Computed values

Q: What does PBEsol give for Pd6InBBi (P-6) (using the Pd6AlBBi cell parameters)?
A: The DOS within ~0.2 eV of E_F is 0.322 states/eV per atom.

Measurements on VSO5 (P4/n) find a volume of 11.48 Å³/atom (diffraction).
Q: What does PBEsol give for alpha-VSO5 (P4/n) (ferromagnetic)?
A: The volume per atom is 11.3 Å³/atom.

Q: What does r2SCAN give for AgLiC12 (P6/mmm) (remark: doubtful: it relaxed to a cell whose proportions differ from the given one's by over 8%)?
A: The DOS within ~0.4 eV of E_F is 0.172 states/eV per atom.

Q: What does revPBE give for ZnSiP2 (Pmn21)?
A: The volume per atom is 20.2 Å³/atom.